Formula  Space group  System  Method  Remark  Result  experimental value
hexagonal Mg3La3PdIn2  P-62m, no. 189  (10-10) surface, 19.8 Å thick layer  BEEF-vdW  doubtful: it includes the strain energy of another functional's geometry  surface energy per unit area 0.99 J/m²  -
monoclinic La2Ni2Ga  C2/c, no. 15  -  r2SCAN  -  cell volume per atom 20.4 Å³/atom  -
Sr2MgS3  P-3m1  neutral S vacancy (next to 3 Mg and 3 Sr), 24-atom cell  DD-RSH-CAM  -  calculated widest band gap in the vicinity of the Fermi level 2.160 eV; calculated HOMO-LUMO gap 1.489 eV  -
Fe2Rh6B  Fm-3m  C substituting for B, 1 in 4  r2SCAN  -  substitution energy 0.94 eV  -
tetragonal LiUN2  I4_1/amd, no. 141  -  PET-OMat-S (machine-learned potential)  -  cell volume per atom 13.3 Å³/atom  volume 13.31 Å³/atom (diffraction)
tetragonal TaNb2Si2  P4/mbm, no. 127  (100) surface, 10.0 Å thick layer  PBEsol  -  WF 4.37 eV  -
rhombohedral MgZn4S3Te2  R3m, no. 160  (11-20) surface, 8.0 Å thick layer  LDA  -  calculated Eg 2.14 eV  -
monoclinic Ca2Mg2Ag5Au3In4  Cm, no. 8  -  PBEsol  -  formation enthalpy -0.34 eV atom⁻¹  -
hexagonal Pd6SnTe2  P-62m, no. 189  (10-10) surface, 19.3 Å thick layer  LDA  -  density of electronic states g(E) within roughly 0.2 eV on either side of the Fermi level 0.451 states/eV per atom  -
tetragonal LiAgGa2S4  I-4, no. 82  -  PET-OMAD-S+D3(BJ) (machine-learned potential)  -  VRH shear modulus G 20.90 GPa; VRH Young's modulus 56.24 GPa; C11 80.26 GPa; C12 51.55 GPa; C13 52.16 GPa; C33 73.95 GPa  -
tetragonal Ba9Ga4  I4/m, no. 87  (110) surface, 9.4 Å thick layer  optB88-vdW  -  WF 2.36 eV  -
tetragonal BaPt2Zn2  I4/mmm, no. 139  (100) surface, 10.8 Å thick layer  r2SCAN  doubtful  density of electronic states g(E) within roughly 0.2 eV on either side of the Fermi level 0.310 states/eV per atom  -
orthorhombic InSb  Cmcm, no. 63  Ga incorporated on the In sublattice (GaIn) (site 1 of 2), Ga doping level: 16.7%  r2SCAN+D4+SOC  -  density of electronic states g(E) within roughly 0.4 eV on either side of the Fermi level 0.374 states/eV per atom  -
orthorhombic CoNi5  Cmmm, no. 65  (100) surface, 10.4 Å thick layer  PBEsol  -  WF 5.02 eV  -
Ti5Sb  Cmmm  -  OFR2  doubtful: it includes the strain energy of another functional's geometry  formation enthalpy -0.25 eV atom⁻¹  -
Cs3IrH6  Fm-3m  (110) surface, 6.3 Å film  HSE06  -  calculated minimum direct energy gap 2.415 eV  -